{"formula": "AlZnY2", "sg": "Fm-3m", "case": "(110) slab, t_film = 5.0 Å", "xc": "HISS", "calculated band gap [eV]": 0.00}
{"formula": "Rh2LaSi2", "sg": "I4/mmm", "case": "(100) slab, t_film = 8.2 Å", "xc": "N12", "calculated band gap [eV]": 0.00}
{"formula": "MoNb2Ti", "sg": "F-43m", "xc": "HSE06", "calculated band gap [eV]": 0.00}
{"formula": "In2AsSb", "sg": "Pmc21", "case": "(110) surface, 7.7 Å film", "xc": "HSEsol", "calculated band gap [eV]": 1.30, "measured": "InAs0.50Sb0.50 (alloy, zinc blende, F-43m): band gap 0.11 eV (film, 5 K, magneto-infrared transmission)"}
{"formula": "Ir2InGa", "sg": "P4/mmm", "case": "(110) surface, 10.5 Å film", "xc": "HSE12s+SOC", "calculated band gap [eV]": 0.00}
{"formula": "CaBi", "sg": "P4/mmm", "case": "(110) surface, 10.5 Å film", "xc": "BEEF-vdW", "calculated band gap [eV]": 0.00}
{"formula": "FeLaSrBaO6", "sg": "F-43m", "xc": "B1WC", "remark": "not the ground state", "calculated band gap [eV]": 2.02}
{"formula": "NiAsO4", "sg": "I4_1md", "xc": "PBEsol", "calculated band gap [eV]": 0.00}